crystal	symmetry	case	method	remark	result	experiment
tetragonal ordered Hf0.5Ti0.5O2(110) surface	I4_1md	7.1 Å film	HSEsol	-	calculated min. direct gap 4.237 eV	-
tetragonal MgPb3O4	I4mm	atomically thin sheet, 1 layer	vdW-DF-C09	-	cleavage energy 0.4 J/m²	-
GeSb2STe3	R3m	sheet, 1 layer	PET-OMat-S (machine-learned potential)	doubtful: it includes the strain energy of another functional's geometry	formation energy -0.1 eV per atom	-
tetragonal CoNiAl2	P4/mmm	-	r2SCAN	-	DOS near EF (about ±0.4 eV) 0.524 states/eV per atom	-
hexagonal ordered W0.5Mo0.5S2	P-6m2	V_Mo^{×} defect, under +3% of biaxial strain in the (0001) plane, 24-atom cell, from the pure elements	PET-OMat-S+D3(BJ) (machine-learned potential)	-	formation energy 6.6 eV	-
TiTa2N3	I4/mmm	(001) surface, 19.5 Å film	PET-OMAD-S (machine-learned potential)	-	surface energy per unit area 1.0 J/m²	-
hexagonal RuNiAl6	P-6m2	-	PBE	-	DOS near EF (about ±0.4 eV) 0.299 states/eV per atom	-
wurtzite GaN(10-10) surface	P6_3mc	13.8 Å film	HSE06@PBE	-	calculated electronic band gap 2.9 eV	bulk GaN (wurtzite, P63mc): band gap 3.5 eV
rhombohedral TlYS2(11-20) surface	R-3m	7.9 Å film	PBEsol	-	E_vac − E_VBM 4.7 eV	-
trigonal Mg4Sn3SiN8	P3m1	-	PBEsol	-	V/N 13 Å³ per atom	-
orthorhombic Fe2Co2PtNi	Amm2	-	PBE	doubtful: it includes the strain energy of another functional's geometry	formation energy -0.1 eV per atom	-
bcc Li	-	-	r2SCAN	-	DOS near EF (about ±0.4 eV) 0.439 states/eV per atom	-
orthorhombic MgFeF4(100) surface	Cmmm	6.7 Å film	r2SCAN	-	surface energy per unit area 0.6 J/m²	-
rhombohedral MgIn2Se4	R-3m	atomically thin sheet, 2 layers	r2SCAN+rVV10	-	E_vac − E_VBM 5.6 eV	-
MgO	Fm-3m	F substituting for O, 1 in 16	PBEsol+D3(BJ)	doubtful: it includes the strain energy of another functional's geometry	substitution energy 2.8 eV	-
MoP	P-6m2	(11-20) surface, 4.8 Å film	LDA	-	work function φ 5.0 eV	-